{"compound": "ordered RbBr0.5Cl2.5", "space_group": "R-3m, no. 166", "method": "r2SCAN+rVV10", "formation energy [eV per atom]": -1.28}
{"compound": "Ag1 Gd1 Te2", "space_group": "P3m1, no. 156", "method": "r2SCAN", "formation energy [eV per atom]": -1.06}
{"compound": "Ga1 Ir1 La1", "space_group": "I41md, no. 109", "method": "r2SCAN", "formation energy [eV per atom]": -0.81}
{"compound": "PbFCl-type CaHCl", "space_group": "P4/nmm, no. 129", "method": "r2SCAN", "formation energy [eV per atom]": -1.75, "experimental value": "formation enthalpy -504.2 kJ/mol (at 298 K)"}
{"compound": "In9 La1 Pd2 Rh5", "space_group": "Amm2, no. 38", "method": "r2SCAN", "formation energy [eV per atom]": -0.54}
{"compound": "B2 H1 Ni1 Ti2", "space_group": "Cmmm, no. 65", "method": "PBE", "formation energy [eV per atom]": -0.73}
{"compound": "BaAu2", "space_group": "P6/mmm", "method": "r2SCAN", "formation energy [eV per atom]": -0.82}
{"compound": "Cs2 Li5 Na1 S4", "space_group": "Cm, no. 8", "method": "r2SCAN", "formation energy [eV per atom]": -1.39}
{"compound": "Na2 O6 Te1 Zn2", "space_group": "C2221, no. 20", "method": "r2SCAN", "formation energy [eV per atom]": -1.59}
{"compound": "B2 Ba1 C5", "space_group": "Pm, no. 6", "method": "r2SCAN", "formation energy [eV per atom]": -0.26}
{"compound": "N1 P1 S2", "space_group": "C2, no. 5", "method": "r2SCAN+rVV10", "formation energy [eV per atom]": -0.10}
{"compound": "Sc2 Se3", "space_group": "P-31m, no. 162", "method": "r2SCAN", "formation energy [eV per atom]": -1.92}
{"compound": "Be4 Pd1 Zn1", "space_group": "P63mc, no. 186", "method": "r2SCAN", "formation energy [eV per atom]": -0.31}
{"compound": "Au1 Sb7 Te1", "space_group": "P3m1, no. 156", "method": "r2SCAN", "formation energy [eV per atom]": 0.01}
{"compound": "Fe2 Li1 O3", "space_group": "Immm, no. 71", "method": "r2SCAN", "formation energy [eV per atom]": -1.74}
{"compound": "Cr2 F3 Li7 O6", "space_group": "C2/m, no. 12", "method": "r2SCAN+U", "formation energy [eV per atom]": -2.55}
{"compound": "Al3 Cu1 Y2", "space_group": "P3m1, no. 156", "method": "LDA", "formation energy [eV per atom]": -0.46}
{"compound": "Lu2RhIr", "space_group": "Fm-3m", "method": "LDA", "formation energy [eV per atom]": -0.95}
{"compound": "As2 La1 Ru2", "space_group": "I4/mmm, no. 139", "method": "r2SCAN", "formation energy [eV per atom]": -0.86}
{"compound": "Mg1 Na1 Pd2", "space_group": "P4/mmm, no. 123", "method": "r2SCAN", "formation energy [eV per atom]": -0.40}
{"compound": "Au1 Cu1 Sc1", "space_group": "Cmcm, no. 63", "method": "r2SCAN", "formation energy [eV per atom]": -0.56}
{"compound": "AcAsS", "space_group": "P21/m", "method": "r2SCAN+D4", "formation energy [eV per atom]": -1.92}
{"compound": "Cl1 N1 Th1", "space_group": "P4/nmm, no. 129", "method": "r2SCAN+D4", "formation energy [eV per atom]": -2.51}
{"compound": "Li1 Na1 Sn1", "space_group": "P63/mmc, no. 194", "method": "r2SCAN+rVV10", "formation energy [eV per atom]": -0.26}